Computed values

Within DFT-r2SCAN, Bi1 Hf2 K1 Pt2 Sb2 (space group P3m1) (temperature: 300) is found to have a lattice thermal conductivity κL in the c direction at room temperature from the phonon BTE with the r2SCAN functional of 0.59 W/(m·K). Au1 Cu1 Si1 Te3 (space group P2₁) (temperature: 300) was studied in DFT-r2SCAN, where its lattice thermal conductivity κL in the c direction at room temperature from the phonon BTE with the r2SCAN functional equals 0.49 W/(m·K). Within DFT-r2SCAN, Au1 In1 Sn2 Te8 Zn2 (space group P4̄) (temperature: 300) is found to have a lattice thermal conductivity κL in the c direction at room temperature from the phonon BTE with the r2SCAN functional of 0.73 W/(m·K). Within r²SCAN+rVV10, Rb2HgZn2GeTe6 (space group C2/c) (temperature: 300) is found to have a lattice thermal conductivity κL in the c direction at room temperature from the phonon BTE with the r2SCAN functional of 0.22 W/(m·K). Within DFT-r2SCAN, Ca1 O6 Pb1 Zr2 (space group Pmc2₁) (temperature: 300) is found to have a lattice thermal conductivity κL in the c direction at room temperature from the phonon BTE with the r2SCAN functional of 1.52 W/(m·K). Within DFT-r2SCAN, Cd2 La1 P3 Zn1 (space group Cmcm) (temperature: 300) is found to have a lattice thermal conductivity κL in the c direction at room temperature from the phonon BTE with the r2SCAN functional of 1.19 W/(m·K). Within DFT-r2SCAN, delafossite AuAlO₂ (space group R3̄m) (temperature: 300) is found to have a lattice thermal conductivity κL in the c direction at room temperature from the phonon BTE with the r2SCAN functional of 35.19 W/(m·K). Cs3 Ta1 Te4 (space group Pnma) (temperature: 300) was studied in r²SCAN+rVV10, where its lattice thermal conductivity κL in the c direction at room temperature from the phonon BTE with the r2SCAN functional equals 0.16 W/(m·K). Within DFT-r2SCAN, Ga2 N4 Sn1 Zn1 (space group I4̄2m) (temperature: 300) is found to have a lattice thermal conductivity κL in the c direction at room temperature from the phonon BTE with the r2SCAN functional of 74.33 W/(m·K). Within DFT-r2SCAN, GaSiCN (space group P3m1) (temperature: 300) is found to have a lattice thermal conductivity κL in the c direction at room temperature from the phonon BTE with the r2SCAN functional of 174.80 W/(m·K). B1 O9 P2 Ta1 (space group P2/c) (temperature: 300) was studied in DFT-r2SCAN, where its lattice thermal conductivity κL in the c direction at room temperature from the phonon BTE with the r2SCAN functional equals 10.90 W/(m·K). GaAlGeSiAs2 (space group P3m1) (temperature: 300) was studied in DFT-r2SCAN, where its lattice thermal conductivity κL in the c direction at room temperature from the phonon BTE with the r2SCAN functional equals 37.49 W/(m·K). Within DFT-r2SCAN, Al5 O12 Sc3 (space group R3) (temperature: 300) is found to have a lattice thermal conductivity κL in the c direction at room temperature from the phonon BTE with the r2SCAN functional of 12.08 W/(m·K). Within r²SCAN+rVV10, Be2 Se3 Zn1 (space group Cc) (temperature: 300, grain: 20) is found to have a lattice thermal conductivity κL in the c direction at room temperature from the phonon BTE with the r2SCAN functional of 20.95 W/(m·K). Hf1 S2 Se1 (space group P2₁/m) (temperature: 300) was studied in r²SCAN+rVV10, where its lattice thermal conductivity κL in the c direction at room temperature from the phonon BTE with the r2SCAN functional equals 1.57 W/(m·K). Within DFT-r2SCAN, In2 Ir1 Zn1 (space group P4₂/mnm) (temperature: 300) is found to have a lattice thermal conductivity κL in the c direction at room temperature from the phonon BTE with the r2SCAN functional of 3.74 W/(m·K). Within DFT-r2SCAN, Ag2 As4 Hg1 Se12 Tl2 Zn3 (space group C2) (temperature: 300) is found to have a lattice thermal conductivity κL in the c direction at room temperature from the phonon BTE with the r2SCAN functional of 0.29 W/(m·K). Al1 C2 P1 (space group I4̄2d) (temperature: 300, grain: 20) was studied in DFT-r2SCAN, where its lattice thermal conductivity κL in the c direction at room temperature from the phonon BTE with the r2SCAN functional equals 220.16 W/(m·K). sillimanite (Al₂SiO₅) (temperature: 300) was studied in DFT-r2SCAN, where its lattice thermal conductivity κL in the c direction at room temperature from the phonon BTE with the r2SCAN functional equals 28.39 W/(m·K). As measured, it has a thermal conductivity of 9.08 W/(m K) (sillimanite, 298 K, natural). Y₂Si₂O₇ (YPS) (space group Fd3̄m) (temperature: 300) was studied in DFT-r2SCAN, where its lattice thermal conductivity κL in the c direction at room temperature from the phonon BTE with the r2SCAN functional equals 7.80 W/(m·K). In experiments on Y2Si2O7 (C2/m), the thermal conductivity is 6.3 W/(m K) (polycrystal, 295 K, steady-state thermoreflectance). O3 Ra1 Si1 (space group P1̄) (temperature: 300) was studied in DFT-r2SCAN, where its lattice thermal conductivity κL in the c direction at room temperature from the phonon BTE with the r2SCAN functional equals 0.80 W/(m·K). Within DFT-r2SCAN, K3 Na1 O12 Ta4 (space group Im3̄m) (temperature: 300, grain: 20) is found to have a lattice thermal conductivity κL in the c direction at room temperature from the phonon BTE with the r2SCAN functional of 6.53 W/(m·K). Within r²SCAN+rVV10, Ga3 Mo2 S7 (space group P6̄) (temperature: 300) is found to have a lattice thermal conductivity κL in the c direction at room temperature from the phonon BTE with the r2SCAN functional of 1.54 W/(m·K). Ag1 Cu2 Ta1 Te4 (space group P4̄2m) (temperature: 300) was studied in r²SCAN+rVV10, where its lattice thermal conductivity κL in the c direction at room temperature from the phonon BTE with the r2SCAN functional equals 2.71 W/(m·K). Al3 Mg1 P5 Si1 (space group C222₁) (temperature: 300) was studied in r²SCAN+rVV10, where its lattice thermal conductivity κL in the c direction at room temperature from the phonon BTE with the r2SCAN functional equals 42.65 W/(m·K). Al1 As4 Na1 (space group Pnma) (temperature: 300) was studied in r²SCAN+rVV10, where its lattice thermal conductivity κL in the c direction at room temperature from the phonon BTE with the r2SCAN functional equals 0.87 W/(m·K). Au21 Pt4 Sb4 Sc25 Sn21 (space group R3m) (temperature: 300) was studied in r²SCAN+rVV10, where its lattice thermal conductivity κL in the c direction at room temperature from the phonon BTE with the r2SCAN functional equals 9.14 W/(m·K). orthorhombic Y₂TiO₅ (temperature: 300) was studied in DFT-r2SCAN, where its lattice thermal conductivity κL in the c direction at room temperature from the phonon BTE with the r2SCAN functional equals 6.47 W/(m·K). B5 Ge1 Si1 (space group C2) (temperature: 300) was studied in r²SCAN+rVV10, where its lattice thermal conductivity κL in the c direction at room temperature from the phonon BTE with the r2SCAN functional equals 62.64 W/(m·K). Cs1 La1 O4 Si1 (space group P2₁2₁2₁) (temperature: 300) was studied in DFT-r2SCAN, where its lattice thermal conductivity κL in the c direction at room temperature from the phonon BTE with the r2SCAN functional equals 0.78 W/(m·K). Bi6 Ce1 O12 (space group P1) (temperature: 300) was studied in DFT-r2SCAN, where its lattice thermal conductivity κL in the c direction at room temperature from the phonon BTE with the r2SCAN functional equals 1.68 W/(m·K). Within DFT-r2SCAN, Mo1 N2 Zn1 (space group P6₃mc) (temperature: 300, grain: 20) is found to have a lattice thermal conductivity κL in the c direction at room temperature from the phonon BTE with the r2SCAN functional of 12.09 W/(m·K).